Q: What does r²SCAN+rVV10 give for the (010) surface of CsTbCdTe3 in Cmcm, No. 63 (remark: 4f levels left out)?
A: The semilocal electron affinity is 1.06 eV and the semilocal ionisation energy is 2.87 eV.

Q: What does r²SCAN+U, scaled to measurement give for CaAl4O7 in C2/c?
A: The energy of Mn²⁺'s emission from r2SCAN+U is 2.32 eV.

Task: estimate the r²SCAN+D4 result for TbBr in R-3m, No. 166 (without spin polarization) (remark: 4f levels left out).
Answer: calculated band gap 0.00 eV

Q: What does DFT-r2SCAN give for Ca3Au4 in R-3, No. 148?
A: The net magnetic moment is 0.00 μB per atom.

Q: What does DFT-r2SCAN give for chalcopyrite InAlAs2 in I-42d?
A: The net magnetic moment is 0.00 μB per atom.

Task: estimate the r²SCAN0 result for thortveitite-type Sc2Si2O7.
Answer: calculated band gap 7.59 eV

Task: estimate the DFT-r2SCAN result for Ta3Ru5B2 in P4/mbm.
Answer: density 13.44 g/cm³, energy above competing phases -57 meV/atom, cohesive energy 7.36 eV/atom and states at Fermi level 0.12 per eV per atom

Task: estimate the DFT-HSE06 result for y-Y2Si2O7.
Answer: calculated band gap 7.10 eV

Task: estimate the DFT-r2SCAN result for the (111) surface of Ag8BiGa7O16 in P1 (remark: may be polar).
Answer: surface energy 0.76 J/m²

Q: What does PBEsol with ACBN0's U's give for chalcopyrite MgSiP2?
A: The calculated band gap by ACBN0 is 2.05 eV.
In the lab, it shows a band gap of 2.34 eV (chalcopyrite, UV-vis-NIR transmittance).

Q: What does the study of doping limits (r²SCAN, against HSE06's band edges) give for Ag3SbS4 in Pmn2_1, No. 31?
A: The n-type doping limit below the conduction-band bottom is -0.06 eV and the p-type doping limit above the valence-band top is 0.04 eV.

Task: estimate the DFT-r2SCAN result for a neutral O monovacancy (V_O) in NaNdPdO3 in C2/m, No. 12 (O-rich limit).
Answer: formation energy 2.79 eV

Q: What does DFT-r2SCAN give for the (31-1) surface of Ba2Cu2HfS5 in C2/m, No. 12?
A: The surface energy is 0.36 J/m².

Task: estimate the r²SCAN+rVV10 result for Sc7Pt2Te2 in Imm2, No. 44.
Answer: formation energy -1.06 eV per atom

Q: What does r²SCANh give for MnSn7O16 in R-3, No. 148 (remark: the magnetic order is undecided)?
A: The net magnetic moment is 0.12 μB per atom.

Q: What does DFT-r2SCAN give for MoMn3B4 in Pm, No. 6?
A: The net magnetic moment is 0.94 μB per atom.

Q: What does DFT-r2SCAN give for Pt9Ag17P in R3m (no spin)?
A: The volume is 16.5 Å³ per atom.

Q: What does DFT-r2SCAN give for ordered CaZr0.5Ti0.5O3 in P2_1/m, No. 11?
A: The density is 4.35 g/cm³, the energy above competing phases is 24 meV/atom and the cohesive energy is 6.66 eV/atom.

Task: estimate the DFT-r2SCAN result for the (10-10) surface of Ti2InN MAX phase.
Answer: work function 3.86 eV

Task: estimate the DFT-r2SCAN result for Al at an interstitial site (Al_i) in Pt5Ge in C2/m, No. 12 (remark: with one Ge atom pushed out of its site, with the framework broken).
Answer: binding energy of one added Al atom 0.33 eV

Q: What does DFT-r2SCAN give for the (31-3) surface of K2B2Se7 in C2/c, No. 15?
A: The surface energy is 0.20 J/m².

Q: What does DFT-r2SCAN give for the (001) surface of low-temperature argyrodite Cu8GeS6 (remark: may be polar)?
A: The surface energy is 0.29 J/m².

Task: estimate the DFT-r2SCAN result for the (213) surface of Ag2BeSnS4 in I-42m (remark: may be polar).
Answer: surface energy 0.53 J/m²

Q: What does DFT-HSE06 give for Mg3P2 in P-3m1, No. 164?
A: The calculated least direct gap is 2.65 eV.
Measurements on Mg3P2 (Ia-3) find a band gap of 1.6 eV (approximate value).